Simulation summary

[LDA (VWN)] nickel monosilicide [Pmmn], +3.6% equibiaxial strain in (001): near-Fermi-level density of states (DOS, window half-width ≈ 0.2 eV) = 0.305 states/eV per atom, ⟨vF⟩ = 5.513 10⁵ m/s
[DFT-PBE] CsCl-type LuAu: near-Fermi-level density of states (DOS, window half-width ≈ 0.2 eV) = 0.493 states/eV per atom, ⟨vF⟩ = 7.050 10⁵ m/s, G_Hill = 38.08 GPa, polycrystalline Young's modulus (Hill) = 100.7 GPa, elastic stiffness c11 = 138.3 GPa, elastic stiffness c12 = 72.79 GPa
[HSE06@PBE] Ga6AlAs6Sb [Cm], +0.8% biaxial strain in the (001) plane: theoretical VBM–CBM gap = 1.0 eV
[DFT (r2SCAN)] In4GaP3Sb2 [R3m] (remark: doubtful: it includes the strain energy of another functional's geometry): ΔHf = -0.2 eV per atom
[r²SCAN+rVV10] Sr4Al2TaNbO12 [I4/mmm] (remark: without LO-TO splitting): highest optical phonon frequency at Γ = 979 cm⁻¹
[HSE06@PBE] TlGaTeSe [Amm2]: theoretical VBM–CBM gap = 0.8 eV
[DFT-PBEsol] InHgO [P4/mmm] (remark: without LO-TO splitting): highest optical phonon frequency at Γ = 228 cm⁻¹
[DFT (r2SCAN)] ZrWSn2Se4S4 [C2/m], +1.5% equibiaxial strain in (100) (remark: doubtful: the average over energy may be far from the value at the Fermi level itself, and can even change the other way): near-Fermi-level density of states (DOS, window half-width ≈ 0.4 eV) = 0.384 states/eV per atom
[PET-OMat-S (machine-learned potential)] Co3AlSnS2 [R-3m]: ΔHf = -0.4 eV per atom
[PBE+D3(BJ)] Ag2P2S3Te3 [Cm] (remark: doubtful: the gap is so narrow that the bands may be inverted): harmonic mean of the directional hole effective masses = 0.273 m_0
[DFT-PBEsol] GaNbO4 [C2/m], +1.5% biaxial strain in the (010) plane: a = 12.72 angstrom, b lattice parameter = 3.743 angstrom, cell parameter along the c axis = 6.712 angstrom, theoretical density = 4.950 g/cm^3, avg. NN distance rNN = 1.888 angstrom, minimum first-shell coordination distance d_min of O = 1.805 angstrom [lab value: GaNbO4 (C2/m): a = 12.66, b = 3.792, c = 6.615 Å (diffraction, on the paper's own axes)]
[DFT-PBE] ZrAl2Sn [Pmm2], ε_[100] = +1%, uniaxial (remark: doubtful: the differences between the cells may be largely numerical noise or rounding): avg. NN distance rNN = 2.970 angstrom, minimum first-shell coordination distance d_min of Al = 2.953 angstrom
[PBE+D3(BJ)] InGaS2 [R3m]: frequency of the lowest Γ-point optical mode (negative values denote imaginary frequencies) = 56.22 cm⁻¹
[DFT-PBEsol] Sr2MnCoO6 [P4/mmm], -3% uniaxial strain along [110]: cell volume per atom = 11 A^3/atom
[DFT (r2SCAN)] Ge2SSe [Pmn2_1] (remark: doubtful: it includes the strain energy of another functional's geometry): ΔHf = -0.2 eV per atom
[DFT-PBE] OsAs2 [Pnnm], on the lattice of FeAs2: avg. NN distance rNN = 2.362 angstrom, Os-site bond length averaged over the 6 nearest neighbours = 2.401 angstrom